With hybrid DFT (HSE06), we obtain for cubic ThOs₄As₁₂ (Im3̄, no. 204) an electronic permittivity of 19.8, a refractive index of 4.45, a birefringence of 0.000, a reflectance below the gap of 0.401 and an electronic polarisability of 64.6 Å³ per formula unit.
With r2SCAN with spin–orbit coupling, we obtain for SnTeSe4 (C2/m) (remark: The undoped crystal's own electrons and holes change the coefficient by 10 μV/K or more up to 10¹⁸ per cm³ at 300 K, up to 10¹⁹ at 600 K and up to 10²⁰ at 900 K, and the second set's often at heavier doping and lower temperature too. Those values, of which some even have their sign reversed, hang on the gap, and on giving electrons and holes the same relaxation time. r2SCAN usually makes a gap too narrow. HSE06 gives these bands a gap of 0.47 eV) a undoped Seebeck coefficient with scattering by density of states (300 K) of -182 μV/K, a undoped Seebeck coefficient with scattering by density of states (600 K) of -140 μV/K and a undoped Seebeck coefficient with scattering by density of states (900 K) of -116 μV/K.
Calculations on hexagonal La₃BeInS₇ (P6₃, no. 173) with DFT (r2SCAN) yield a highest polar longitudinal frequency of 495 cm-1.
Calculations on monoclinic AgZnGaSe₃ (Cm, no. 8) (300 K) with r2SCAN+rVV10 yield a median free path (heat carriers) of 22 nm, a median speed (heat carriers) of 1.8 km/s and a median lifetime (heat carriers) of 12 ps.
With DFT (r2SCAN), we obtain for LaCo2Ge2 (I4/mmm) (remark: without LO-TO splitting) a highest zone-center phonon of 267 cm-1.
With r2SCAN+U, we obtain for tetragonal CrGeSbO₆ (P4₂nm, no. 102) a mean phonon frequency (Cr) of 333 cm-1, a mean phonon frequency (Ge) of 276 cm-1, a mean phonon frequency (Sb) of 246 cm-1 and a mean phonon frequency (O) of 507 cm-1.
With DFT (r2SCAN), we obtain for Tm2O2(CN2) (P-3m1) an electron Frohlich coupling of 2.13, an electron polaron binding of 139 meV, an electron polaron mass of 1.0 m_e, a hole Frohlich coupling of 5.53 and a mean longitudinal polar phonon of 63 meV.
With DFT (r2SCAN), we obtain for orthorhombic Mg₆Ge₂Si (Immm, no. 71) a rms displacement along one axis at 298 K (Mg) of 0.099 Å, a rms displacement along one axis at 298 K (Ge) of 0.083 Å and a rms displacement along one axis at 298 K (Si) of 0.084 Å.
Calculations on monoclinic Ca₂ZnPN (P2₁/m, no. 11) with DFT (r2SCAN) yield a formation energy of -1.05 eV/atom.
Calculations on hexagonal YGaO3 (P63cm) with DFT (r2SCAN) (remark: signs depend on the cell's orientation) yield a second-harmonic coefficient (d33) of 0.76 pm/V and a second-harmonic coefficient (d31) of -0.46 pm/V.
With r2SCAN+rVV10, we obtain for hexagonal W₃MoSe₈ (P6̄m2, no. 187) (300 K) a lattice thermal conductivity (a) of 56 W/(m K), a lattice thermal conductivity (b) of 56 W/(m K) and a lattice thermal conductivity (c) of 1.2 W/(m K).
With DFT (r2SCAN), we obtain for rutile germanium dioxide a band gap's slope at 300 K of -0.51 meV/K, a band gap's zero point shift of -478 meV, a band gap's shift at 300 K of -546 meV, a band gap's change from 0 to 300 K of -68 meV and a mean electronic permittivity of 4.00. When it is measured, the electronic permittivity is 4.1 (in the basal plane).